Simulation summary

barium yttrium niobate (space group Fm-3m) (+2.4% biaxial strain in the (001) plane) was studied in r2SCAN (remark: without LO-TO splitting), where its highest Γ-point phonon frequency equals 783 cm⁻¹. In the lab, unstrained Ba2YNbO6 (Fm-3m) shows a highest zone-centre phonon of 806 cm⁻¹ (powder, Raman).
Within MACE-MPA-0 (machine-learned potential), Cr2TaMoC4 (space group P2/m) is found to have a shear modulus (VRH average) of 134.2 GPa, a Young's modulus (Voigt–Reuss–Hill average) of 347.7 GPa, a Poisson's ratio (Voigt–Reuss–Hill average) of 0.296, a polycrystalline longitudinal sound velocity of 7.040 km s⁻¹, a transverse acoustic velocity vT in polycrystalline form of 3.792 km s⁻¹ and a Debye temperature from elastic constants of 594.2 K.